First-principles data

At the the study of doping limits (r2SCAN, against HSE06's band edges) level, CdHgO$_{2}$ (space group C2/m) shows an n-type doping limit below the conduction band minimum of -1.10 eV and a p-type dopability limit above the valence band edge of -0.13 eV.
At the HSE level, Dy2O2(CO3) (space group Cmcm, No. 63) (remark: 4f levels left out) shows a computed band gap of 6.04 eV.
According to LDA, C$_{6}$CoN$_{6}$Y (space group P6$_{3}$/mmc) has an incompressibility of 63 GPa.
According to GGA-PBEsol, Ge$_{3}$Hf$_{3}$Ni (space group C2/m) has a formation enthalpy of -0.76 eV atom⁻¹.
At the r2SCAN+rVV10 level, the (114) surface of Cu2ZnGeTe4 (space group I-4) shows a surface energy of 0.58 J/m^2.
According to r²SCAN, Al$_{3}$Pd$_{2}$Ti(110) (space group P4/mmm) has a surface energy of 1.56 J/m^2.
According to r²SCAN, Dy2Ir2Sn (space group C2/c) has a crystal density of 12.89 g/cm^3, an energy relative to competing phases of -3 meV atom⁻¹ and a density of states at the Fermi level of 0.66 per eV per atom.
At the r2SCAN+U level, Fe$_{4}$LiMn$_{2}$NaO$_{24}$P$_{6}$ (space group P1) shows a crystal density of 3.55 g/cm^3 and an energy relative to competing phases of 8 meV atom⁻¹.
At the GGA-PBEsol level, PZr$_{3}$(310) (space group P4$_{2}$/n) shows a work function φ of 3.34 eV.
At the HSE level, BiScO4 (space group C2/c) shows a net magnetization of 0.00 μB/atom.
At the r²SCAN level, LaMg$_{8}$O$_{32}$P$_{8}$Sr$_{3}$(01$\bar{1}$1) (space group P3) shows a surface energy of 0.64 J/m^2.
At the r²SCAN level, B$_{2}$CoFe$_{4}$Si(102) (space group I4/mcm) shows a surface energy of 2.20 J/m^2.
At the RPBE level, L12-ordered AgCu$_{3}$(110) shows a surface energy of 1.02 J/m^2.
At the r²SCAN level, CaDy$_{3}$Mn$_{4}$Si$_{4}$ (space group P4mm) (remark: 4f moments left out) shows a maximum local magnetic moment of 3.60 μ_B, a spontaneous magnetization of 0.00 T, a Fermi-level spin polarization magnitude of 0.00 % and a ferromagnetic stabilization energy relative to the lowest competing magnetic order of -177 meV per magnetic atom.
At the r²SCAN level, the (010) surface of Nb4Mo3Ru (space group Pmmm) shows a surface energy of 2.75 J/m^2.
According to HSE, Ba$_{2}$GeSe$_{2}$Te$_{2}$ (space group P2$_{1}$/m) has a computed band gap of 1.54 eV.
At the BEEF-vdW, on RPBE's structures level, C$_{3}$O$_{2}$Zr$_{6}$(001) (space group C2/m) shows an E$_{ads}$(H) from BEEF-vdW of -1.22 eV.
At the r²SCAN level, the (110) surface of ZrTi2Ge (space group P42/n) shows a work function φ of 3.55 eV.
According to r²SCAN, IrN$_{2}$ (space group P2$_{1}$/c) has a volume per atom of 9.2 Å³ per atom.
According to r²SCAN, the (001) surface of BaCu3O4 (space group Cmmm) has a H$_{2}$O adsorption energy (r2SCAN) of -0.83 eV, a NH$_{3}$ adsorption energy (r2SCAN) of -0.63 eV and an E$_{ads}$(H$_{2}$O) − E$_{ads}$(NH$_{3}$) (r2SCAN) of -0.202 eV.
At the r²SCAN level, As$_{2}$O$_{4}$Pb(011) (space group P2$_{1}$/c) shows a surface energy of 0.19 J/m^2.
According to the study of a defect in DD-RSH-CAM (with r2SCAN's lattice and size correction), the C$_{\mathrm{i}}$ defect in Cu$_{3}$PSe$_{4}$ (space group Pmn2$_{1}$) has a DD-RSH-CAM acceptor transition level of the defect relative to the valence band maximum of 1.55 eV.
At the PBE0 level, GeO$_{56}$V$_{16}$Zr$_{7}$ (space group R$\bar{3}$) shows a computed band gap of 4.85 eV.
At the r2SCAN+rVV10 level, O$_{5}$PdSe$_{2}$ (space group C2/c) shows a volume per atom of 14.3 Å³ per atom. In the lab, it shows a volume of 14.49 Å³/atom (193 K, diffraction).